At the DFT (r2SCAN) level, HfCSi2Te8 [P3m1] shows a density of states within about 0.4 eV of the Fermi energy of 0.606 states/eV per atom.
At the DFT-PBE level, orthorhombic Nb3MoSe8 [Pmm2, No. 25] ((010)-plane biaxial strain: +3%, cell clamped out of plane) (remark: doubtful: the k-mesh, or the interpolation on it, may be too coarse) shows a density of states within about 0.4 eV of the Fermi energy of 0.630 states/eV per atom.
At the RPBE level, hexagonal WS3 [P6/mmm, No. 191] shows a density of states within about 0.4 eV of the Fermi energy of 0.510 states/eV per atom.
According to DFT-PBEsol, trigonal ZrWAlC [P3m1, No. 156] (P3m1 ordered phase, 33% dissimilar pairs) has a density of states within about 0.4 eV of the Fermi energy of 0.450 states/eV per atom and a relative energy vs. P-6m2 ordering of -18.55 meV per atom.
According to DFT-PBEsol, VOF [Pnma] has a density of states within about 0.4 eV of the Fermi energy of 0.301 states/eV per atom, a spin polarization around the Fermi energy of 99.67 % and a largest local magnetic moment (spin contribution) of 1.837 μB.
At the DFT-PBE level, cubic HgVAl4Se8 [F-43m, No. 216] shows a density of states within about 0.4 eV of the Fermi energy of 0.228 states/eV per atom, a spin polarization around the Fermi energy of 94.22 % and a largest local magnetic moment (spin contribution) of 3.058 μB.
According to DFT (LDA), orthorhombic Ru3RhCo2Al6 [Cmmm, No. 65] ((001) in-plane biaxial strain of +1.6%) has a density of states within about 0.4 eV of the Fermi energy of 0.644 states/eV per atom.
According to vdW-DF-C09, monoclinic CoPtNi6Si4 [Pm, No. 6] (ε = +1.6% along [010], all other strain components zero) has a density of states within about 0.4 eV of the Fermi energy of 0.459 states/eV per atom.
At the DFT (LDA) level, Co3Pd [P-3m1] shows a density of states within about 0.4 eV of the Fermi energy of 1.134 states/eV per atom, a spin polarization around the Fermi energy of -47.27 % and a largest local magnetic moment (spin contribution) of 1.899 μB.
At the DFT-PBEsol level, orthorhombic MoReS2Te2 [Imm2, No. 44] ((010) in-plane biaxial strain of +1%) shows a density of states within about 0.4 eV of the Fermi energy of 0.398 states/eV per atom, a strain energy per atom of 1.697 meV per atom and an average in-plane stress (tensile positive) of 1.208 GPa.
According to DFT-PBEsol, Fe5CoSe6 [P-3m1] has a density of states within about 0.4 eV of the Fermi energy of 1.140 states/eV per atom, a spin polarization around the Fermi energy of -45.35 % and a largest local magnetic moment (spin contribution) of 2.417 μB.
According to DFT-PBEsol, hexagonal Ag2Cd [P63/mmc, No. 194] (cell parameters taken from Cu2Cd) has a density of states within about 0.4 eV of the Fermi energy of 0.319 states/eV per atom.
At the DFT (LDA) level, orthorhombic W2MoReSe8 [Pmm2, No. 25] shows a density of states within about 0.4 eV of the Fermi energy of 0.237 states/eV per atom.
At the DFT (LDA) level, hexagonal Nb2VN3 [P-6m2, No. 187] ((0001)-plane biaxial strain: +3.6%, cell clamped out of plane) shows a density of states within about 0.4 eV of the Fermi energy of 0.272 states/eV per atom.
At the PBE+U level, monoclinic Li4NbAu3O8 [C2/m, No. 12] shows a density of states within about 0.4 eV of the Fermi energy of 0.263 states/eV per atom.
According to DFT-PBEsol, hexagonal V4AlN3 [P63/mmc, No. 194] (cell parameters taken from Cr4AlN3) has a density of states within about 0.4 eV of the Fermi energy of 0.756 states/eV per atom.
At the DFT (r2SCAN) level, FeHg13 [C2/m] shows a density of states within about 0.4 eV of the Fermi energy of 0.304 states/eV per atom, a spin polarization around the Fermi energy of -20.13 % and a largest local magnetic moment (spin contribution) of 3.003 μB.
According to LAK, hexagonal TaNbN2 [P-6, No. 174] ((0001) in-plane biaxial strain of -1%) (remark: doubtful) has a density of states within about 0.4 eV of the Fermi energy of 0.104 states/eV per atom.
According to DFT (LDA), orthorhombic Si5C7 [Amm2, No. 38] (at p = 1.5 GPa) has a density of states within about 0.4 eV of the Fermi energy of 0.243 states/eV per atom.
At the DFT (LDA) level, hexagonal ScMn6Sn6 [P6/mmm, No. 191] shows a density of states within about 0.4 eV of the Fermi energy of 0.656 states/eV per atom, a spin polarization around the Fermi energy of -9.12 % and a largest local magnetic moment (spin contribution) of 2.191 μB. As measured, ScMn6Sn6 (P6/mmm) has an ordered moment of 2.15 μB (for Mn, roughly, at 2 K, by neutron diffraction).
According to RPBE, orthorhombic CoNi3Si8 [Pmmm, No. 47] ([001], [100] shear strain component = +1.12%) (remark: doubtful) has a density of states within about 0.4 eV of the Fermi energy of 0.227 states/eV per atom.
At the DFT (r2SCAN) level, orthorhombic Hf5Zr5Pt6 [Amm2, No. 38] ((001) in-plane biaxial strain of +1%) shows a density of states within about 0.4 eV of the Fermi energy of 0.835 states/eV per atom, a strain energy per atom of 3.160 meV per atom and an average in-plane stress (tensile positive) of 2.502 GPa.
According to LDA+U, tetragonal Sr3HfMn2O9 [P4mm, No. 99] has a density of states within about 0.4 eV of the Fermi energy of 0.332 states/eV per atom and a largest local magnetic moment (spin contribution) of 3.139 μB.
According to PBEsol+SOC, trigonal Cu2SSe [P3m1, No. 156] (uniaxial strain ∥ [0001]: -0.75%) has a density of states within about 0.4 eV of the Fermi energy of 0.353 states/eV per atom.
According to DFT-PBE, tetragonal Fe5B2Sn [I4/mcm, No. 140] has a density of states within about 0.4 eV of the Fermi energy of 0.827 states/eV per atom, a spin polarization around the Fermi energy of -39.76 % and a largest local magnetic moment (spin contribution) of 2.131 μB.
According to AM05, cubic ZrC12 [Fm-3m, No. 225] has a density of states within about 0.4 eV of the Fermi energy of 0.447 states/eV per atom.
At the DFT-PBEsol level, orthorhombic Ba2LaCu3O7 [Pmmm, No. 47] (remark: doubtful) shows a density of states within about 0.4 eV of the Fermi energy of 0.405 states/eV per atom.
According to r2SCAN+rVV10, trigonal AuSbAsCl [P3m1, No. 156] (at p = 4 GPa) has a density of states within about 0.4 eV of the Fermi energy of 0.383 states/eV per atom.
At the DFT (r2SCAN) level, Ir2Ni6GeSi3 [Pm] (remark: doubtful: the average over energy may be far from the value at the Fermi level itself, and can even change the other way) shows a density of states within about 0.4 eV of the Fermi energy of 0.409 states/eV per atom.
At the DFT-PBEsol level, rhombohedral LaYB6C6 [R3m, No. 160] shows a density of states within about 0.4 eV of the Fermi energy of 0.200 states/eV per atom.
According to DFT-PBE, rhombohedral IrNi [R-3m, No. 166] has a density of states within about 0.4 eV of the Fermi energy of 1.460 states/eV per atom.
At the WC level, Cu4InAu3Sn4 [P4mm] shows a density of states within about 0.4 eV of the Fermi energy of 0.326 states/eV per atom.